DFT results

GaSe (gallium(II) selenide), freestanding sheet
functional: PBE+D3
calculated lowest direct bandgap: 2.009 eV

ordered Cs₀.₅Li₀.₅Cl₀.₅Br₀.₅ (space group R3m), at 0.5 GPa
functional: WC
calculated lowest direct bandgap: 4.128 eV

lonsdaleite (carbon), -3% biaxial strain in the (10-10) plane
functional: DFT (PBE)
calculated lowest direct bandgap: 4.373 eV
experimental value: unstrained C (diamond, Fd-3m): smallest direct gap 7.02 eV (single crystal, 295 K, type IIb, optical)

ordered GaTe₀.₂₅Se₀.₅S₀.₂₅ (space group P3m1)
functional: DFT-LDA
calculated lowest direct bandgap: 0.510 eV

rosiaite (lead metaantimonate), +2.4% biaxial strain in the (10-10) plane, other dimensions held
functional: HSE06@PBE
calculated lowest direct bandgap: 3.622 eV

Sr₂ScNbO₆ (space group I4/m)
functional: AM05
calculated lowest direct bandgap: 3.103 eV

CaTi₂GeO₆ (space group Fm-3m), at 9 GPa
functional: DFT-LDA
calculated lowest direct bandgap: 2.001 eV

ordered Sn₀.₂₅Si₀.₅Ge₀.₂₅O₂ (space group C2), +3.6% uniaxial strain along [010]
functional: HSE06 hybrid DFT
calculated lowest direct bandgap: 5.308 eV

BaSc₂ZrO₆ (space group R32)
functional: LAK
calculated lowest direct bandgap: 3.669 eV

Na₂HgI₄ (space group I-4), +2% biaxial strain in the (001) plane, other dimensions held
functional: HSE06@PBE
calculated lowest direct bandgap: 3.233 eV

ordered Cd₀.₅Hg₀.₂₅Zn₀.₂₅Se (space group Cm), +2% biaxial strain in the (001) plane
functional: PBE0@PBE
calculated lowest direct bandgap: 1.259 eV

SiGe3O8 (space group C2), -1% uniaxial strain along [010]
functional: GLLB-SC
calculated lowest direct bandgap: 6.904 eV

BiBr₃ (bismuth tribromide) (space group P6₃22), -4.5% biaxial strain in the (0001) plane
functional: HSE06@PBE
calculated lowest direct bandgap: 2.848 eV

ordered CdS₀.₂₅Se₀.₂₅Te₀.₅ (space group Pm), at 0.5 GPa
functional: HSE06@PBE
calculated lowest direct bandgap: 1.039 eV

CsBiO₂ (space group C2/c)
functional: HSE06 hybrid DFT
calculated lowest direct bandgap: 3.385 eV

rock-salt boron nitride
functional: GW (G0W0@PBE)
calculated lowest direct bandgap: 6.722 eV
experimental value: BN (hexagonal (layered), P63/mmc): smallest direct gap 6.42 eV (film, 300 K, photocurrent excitation spectroscopy)

PbHgSeTe (space group R3m)
functional: HSE06 hybrid DFT
calculated lowest direct bandgap: 1.018 eV

AgBiS2 (space group R-3m)
functional: revPBE
calculated lowest direct bandgap: 1.292 eV

HfMoO5 (space group Pmn21)
functional: DFT (PBE)
calculated lowest direct bandgap: 0.699 eV

In₅GaSe₅S (space group P3m1), +3% uniaxial strain along [1-100]
functional: PBEsol+D3
remark: doubtful: the gap is so narrow that the bands may be crossed or inverted
calculated lowest direct bandgap: 0.064 eV

Al₂InN₃ (space group P-3m1), +1% biaxial strain in the (0001) plane
functional: DFT-LDA
calculated lowest direct bandgap: 2.629 eV

CdZnO2 (space group P-4m2)
functional: HSE03
calculated lowest direct bandgap: 1.252 eV

Pb₃GeTeSe₃ (space group Cm)
functional: DFT (PBEsol)
remark: doubtful: the gap is so narrow that the bands may be crossed or inverted
calculated lowest direct bandgap: 0.075 eV

Pb₂SnTiO₆ (space group P4mm), at 3 GPa
functional: LAK
calculated lowest direct bandgap: 2.493 eV

BaB₂ZrO₆ (space group R-3), +2% biaxial strain in the (0001) plane
functional: DFT (PBEsol)
calculated lowest direct bandgap: 3.933 eV

ScTaO4 (space group Cmc21), +1.5% uniaxial strain along [010]
functional: DFT (PBE)
calculated lowest direct bandgap: 3.444 eV

GeSiO4 (space group P21), on the lattice of SnSiO4
functional: DFT (PBE)
calculated lowest direct bandgap: 3.906 eV

GeSi5 (space group Cm), -1.2% biaxial strain in the (001) plane
functional: PBE0@PBE
calculated lowest direct bandgap: 1.580 eV

R-niobium(V) oxide, +1% uniaxial strain along [010]
functional: DFT (PBE)
calculated lowest direct bandgap: 2.850 eV
experimental value: unstrained Nb2O5 (orthorhombic, Pbam): band gap 3.5 eV

Mg₂Ge (magnesium germanide) (space group Fm-3m), on the lattice of Mg2Sn
functional: PBE0@PBE
calculated lowest direct bandgap: 1.227 eV
experimental value: unstrained Mg2Ge (fluorite, Fm-3m): smallest direct gap 1.6 eV (Γ15 to Γ1 transition, from optical spectra)

ordered Na₂AgSb₀.₅As₀.₅ (space group Amm2)
functional: HSE06@PBE
calculated lowest direct bandgap: 1.141 eV

monoclinic ZrO2 (space group P21/c), +3% biaxial strain in the (001) plane
functional: HSE06@PBE
calculated lowest direct bandgap: 5.521 eV
experimental value: unstrained ZrO2 (monoclinic, P21/c): smallest direct gap 5.3 eV (electron energy loss spectroscopy)